Computed values

At the SevenNet-l3i5 (machine-learned potential) level, CoNi3Si8 (I4/mmm) shows an average volume per atom of 13.2 Å3/atom.

At the GGA-PBEsol level, Zn3Mn (Pm-3m) (on the lattice of Ni3Mn) shows a C12 of 228.7 GPa, a C44 of 165.7 GPa, a maximum atom-resolved spin moment of 1.484 Bohr magnetons, a Poisson's ratio (Hill) of 0.310, a polycrystalline longitudinal elastic wave velocity v_l of 6.748 km s⁻¹ and a polycrystalline transverse sound velocity of 3.538 km s⁻¹. Measurements on unstrained Zn3Mn (α) find an ordered moment of 2.5 μB (for Mn, neutron diffraction).

At the SevenNet-l3i5 (machine-learned potential) level, Li2AuSn (F-43m) (-1.2% biaxial strain in the (111) plane) shows an average volume per atom of 17.3 Å3/atom. As measured, unstrained Li2AuSn (F-43m) has a volume of 16.68 Å³/atom (diffraction).

According to SevenNet-0 (machine-learned potential), tetragonal HfNbO4 (P-4m2) has a G_Hill of 42.26 GPa, a Young's modulus E in the Hill approximation of 116.0 GPa, a C11 of 268.4 GPa, a C12 of 193.7 GPa, a C13 of 71.87 GPa and a C33 of 210.8 GPa.

According to MACE-MPA-0 (machine-learned potential), tetragonal magnesium antimonate (P-42_1m) has a G_Hill of 74.89 GPa, a Young's modulus E in the Hill approximation of 191.1 GPa, an energy relative to the ordered P42/mnm structure of 128.3 meV per atom, a Poisson's ratio (Hill) of 0.276, a polycrystalline longitudinal elastic wave velocity v_l of 6.579 km s⁻¹ and a polycrystalline transverse sound velocity of 3.660 km s⁻¹.

At the MACE-MPA-0 (machine-learned potential) level, trigonal yttrium orthoscandate (P3m1) (on the lattice of LaScO3) shows a C11 of 162.8 GPa, a C12 of 62.62 GPa, a C13 of 12.60 GPa, a C33 of -16.81 GPa and a C44 of 45.46 GPa.

At the GLLB-SC level, trigonal Hf2ZrS5Se (P3m1) (+1.5% biaxial strain in the (0001) plane, other dimensions held) shows a calculated bandgap of 1.65 eV.

According to r²SCAN, rhombohedral Rh3Ge2Se2 (R-3m) has an average volume per atom of 17.1 Å3/atom.

According to r²SCAN, rhombohedral V3Sb2 (R-3m) has a unit-cell parameter a of 5.491 Å, a c lattice constant of 20.45 Å, a density ρ of 7.394 g/cm³, a mean nearest-neighbour distance of 2.654 Å, a min. V–1NN distance of 2.592 Å and a longest V bond length in the first coordination shell of 2.899 Å. In experiments on V3Sb2 (R-3m), a = 5.554, c = 20.337 Å (295 K, powder XRD) and the density is 7.27 g/cm³ (Fe3Sn2 type, X-ray density, X-ray diffraction).

According to GGA-PBE, rhombohedral ordered Mg0.4Zn0.6O (R3m) has a density ρ of 4.381 g/cm³, a mean nearest-neighbour distance of 1.995 Å, a unit-cell parameter a of 3.276 Å, a c lattice constant of 39.72 Å and a mean distance d_avg of the 4 nearest atoms from the O site of 2.000 Å.

At the PET-OMAD-S (machine-learned potential) level, triclinic Sn2Ge5Si5 (P1) shows a θ_D^el of 326.6 K.

At the PET-OMat-S (machine-learned potential) level, trigonal TiCrNb2N4 (P3m1) (at 2.5 GPa) shows an average volume per atom of 10.2 Å3/atom.

At the GGA-PBEsol level, NbFeCo3Cu3 (P-4m2) (-3.6% uniaxial strain along [001], other dimensions held) shows a N(E) within ~0.2 eV of E_F of 0.578 states/eV per atom, a spin polarization P close to the Fermi level of -69.31 %, a maximum atom-resolved spin moment of 2.764 Bohr magnetons and a σ_uniaxial (tensile > 0) of -11.26 GPa.

At the GGA-PBE level, hexagonal CrPb (P6_3/mmc) (remark: not the ground state) shows a net spin moment of 1.73 μB per atom.

According to PET-MAD-S 1.6 (machine-learned potential), trigonal PbGeSi4 (P3m1) (remark: without LO-TO splitting) has an ω_max(Γ) of 484 cm^-1.

According to r²SCAN, AuCu3-type ThSn3 (Pm-3m) (-3% biaxial strain in the (001) plane) has an average volume per atom of 26.2 Å3/atom. When unstrained ThSn3 (Pm-3m) is measured, the volume is 26.31 Å³/atom (diffraction).

According to LDA, rhombohedral Fe3Co2Pd2 (R3m) (-1.2% uniaxial strain along [0001]) has a unit-cell parameter a of 2.586 Å, a c lattice constant of 42.34 Å, a density ρ of 10.12 g/cm³, a mean nearest-neighbour distance of 2.445 Å, a min. Fe–1NN distance of 2.358 Å and a longest Fe bond length in the first coordination shell of 2.603 Å.

According to r²SCAN, Hf3Ru2CoAs3 (Amm2) (+1.5% biaxial strain in the (001) plane) has a calculated bandgap of 0.00 eV.

At the rVV10 level, hexagonal boron monoarsenide (P6_3/mmc) (remark: doubtful) shows a lowest ω_opt(Γ) (< 0 if imaginary) of 27.72 cm^-1.

At the PBE+U level, monoclinic TaSbO5 (P2/m) shows an average electron effective mass of 0.42 m_0.

At the GGA-PBEsol level, trigonal Cr3TaCN3 (P3m1) (+0.8% uniaxial strain along [0001]) (remark: without LO-TO splitting) shows an ω_max(Γ) of 743 cm^-1.

According to SevenNet-0 (machine-learned potential), cubic Cs2AgYF6 (Fm-3m) has an average volume per atom of 20.8 Å3/atom.

According to GGA-PBEsol, tetragonal SrCaTa2O6 (I-42m) has an average volume per atom of 12.6 Å3/atom.

At the HSE06 level, tetragonal InGaAl2Sb4 (P-4m2) shows a calculated bandgap of 0.98 eV.

According to MACE-MPA-0 (machine-learned potential), Ca4ZnO5 (I4/mmm) has a formation enthalpy of -2.73 eV/atom.

According to GGA-PBE, monoclinic NiPdGeSi (Pm) (-1% biaxial strain in the (100) plane) has a N(E) within ~0.2 eV of E_F of 0.258 states/eV per atom.

At the GGA-PBEsol level, trigonal TiSiC2 (P3m1) (-0.8% biaxial strain in the (0001) plane) shows an ε_zz (z normal to the (0001) plane) of 0.675 %.

At the LDA level, rhombohedral RbCd4As3 (R-3m) (+1% biaxial strain in the (0001) plane) shows an E_strained − E_unstrained of 1.663 meV per atom and an average in-plane normal stress (+ tensile, − compressive) of 1.020 GPa.

At the GFN1-xTB (tight binding) level, rhombohedral VTiCN (R3m) (+2.4% uniaxial strain along [0001]) shows an average volume per atom of 8.9 Å3/atom.

At the PBE+U level, chalcopyrite zinc germanium diphosphide shows an average volume per atom of 20.5 Å3/atom. When it is measured, the volume is 20.05 Å³/atom (diffraction).

According to LDA, TaNbO5 (C2/m) (C2/m order with 100% unlike pairs) (remark: doubtful: it includes the strain energy of another functional's geometry) has an energy measured from that of the C2/m ordering with an unlike-pair fraction of 0% of 0.582 meV per atom.

According to WC, zinc-blende SiGe (F-43m) (-0.75% biaxial strain in the (001) plane) has a m_h* (harmonic average over directions) of 0.129 m_0.